Simulation summary

PtHfSi (space group #216) by r²SCAN → volume per atom 19 Å3/atom; vs measured: PtHfSi (Pnma): volume = 15.91 Å³/atom (diffraction)
cubic WO3 by LDA → VRH Poisson's ratio 0.278, polycrystalline longitudinal sound velocity 7.826 km/s, isotropic aggregate VS 4.341 km/s, Debye temperature (elastic) 607.2 K; vs measured: WO3 (phase not stated): Debye temperature = 380 K (1 to 55 K, calorimetric, heat capacity)
AlBN2 (space group #160), (0001) in-plane biaxial strain of +1% by PBEsol → unit-cell parameter a 2.875 Å, unit-cell parameter c 13.97 Å, ρ 3.277 g/cc, avg. NN distance rNN 1.648 Å, shortest B nearest-neighbour distance 1.518 Å, longest B bond length in the first coordination shell 1.518 Å
Ge (space group #206), (111) in-plane biaxial strain of -3% by r²SCAN → mean density of states in a window of roughly ±0.2 eV centred on EF 0.164 states/eV per atom